Computed values

formula & space group & case & experiment & theory & remark & result \\
\hline
TaNb2Mo3 & Cmmm & - & - & r²SCAN & - & DOS within ~0.2 eV of E$_F$ 0.587 states/eV per atom \\
FePd & Fddd & - & - & HSE06 & doubtful: this method may have relaxed the cell to another structure than the given one & DOS within ~0.4 eV of E$_F$ 0.489 states/eV per atom; degree of spin polarisation around E$_F$ -54.20 %; maximum phonon frequency at Γ (simulation cell) 233.0 cm^-1 \\
ordered CdS$_{0.25}$Se$_{0.25}$Te$_{0.5}$ & P$\bar{4}$2m & - & - & HSE06 & - & a-axis lattice constant 6.295 Å; cell length c 6.275 Å; ρ 5.448 g/cc; mean nearest-neighbour (NN) spacing 2.661 Å; shortest bond length from Se to its first coordination sphere 2.687 Å; largest Se–ligand distance in the first coordination shell 2.687 Å \\
Ag$_3$KSe$_4$Sn & P$\bar{4}$3m & - & - & GGA-PBEsol & - & computed lowest direct band-gap energy E$_{dir}$ 0.964 eV \\
AsSnTe$_2$Ti$_2$ & P$\bar{4}$m2 & - & - & r2SCAN+D3(BJ) & - & E$_f$ -0.58 eV/atom \\
BeAg2GeTe3Se & P1 & -1.5% biaxial strain in the (001) plane & - & PET-OMAD-S (machine-learned potential) & without LO-TO splitting & top zone-centre optical mode 469 cm^-1 \\
CuO$_3$Sr$_2$ & Immm & (010) biaxial strain, ε = +2% & - & HSE06 & - & lowest optical phonon frequency at Γ (imaginary shown as negative) 111.3 cm^-1 \\
wurtzite ZnTe & P63mc & -2.4% biaxial strain in the (10-10) plane & unstrained ZnTe (P63mc): volume = 27.59 Å³/atom (diffraction) & PET-MAD-S 1.6 (machine-learned potential) & - & volume per atom 27.7 Å³ per atom \\
BaFeO$_3$ & Pm$\bar{3}$m & (001) biaxial strain, ε = -1.5% & unstrained BaFeO3 (cubic perovskite, Pm-3m): saturation moment per atom = 0.7 μB (powder, in a saturating field, magnetisation) & HSE06 & - & net magnetization 0.80 μB per atom \\
ordered Sn$_{0.125}$Si$_{0.875}$ & R3m & (0001) biaxial strain, ε = -3% & - & MS0 & - & computed band gap 0.00 eV \\
ordered AlP$_{0.625}$Sb$_{0.375}$ & Pm & - & - & GGA-PBEsol & - & lowest optical phonon frequency at Γ (imaginary shown as negative) 32.77 cm^-1 \\
Pd2InAl & P4/mmm & - & - & LDA & - & volume per atom 15.2 Å³ per atom \\
1T-Se$_2$V & - & - & - & AM05+SOC & - & DOS within ~0.2 eV of E$_F$ 0.626 states/eV per atom; maximum site-projected spin moment 0.650 μ_B; highest atom-resolved orbital moment m$_L$ in absolute value 0.006 μ_B \\
ordered Ba$_{0.5}$Sr$_{0.5}$ZnIn & Cm & - & - & r2SCAN+SOC & - & volume per atom 28.1 Å³ per atom \\
CdPb$_2$SnTe$_4$ & R$\bar{3}$m & - & - & r²SCAN & - & ρ 7.400 g/cc; mean nearest-neighbour (NN) spacing 3.159 Å; a-axis lattice constant 4.511 Å; cell length c 44.16 Å; Te-site bond length averaged over the 6 nearest neighbours 3.190 Å \\
S$_2$Se$_3$TeZn$_6$ & P1 & +1.5% uniaxial deformation along [001], cell otherwise fixed & - & MACE-MPA-0 (machine-learned potential) & - & strain-induced change in total energy 1.602 meV/atom; uniaxial stress (tension positive) 1.449 GPa \\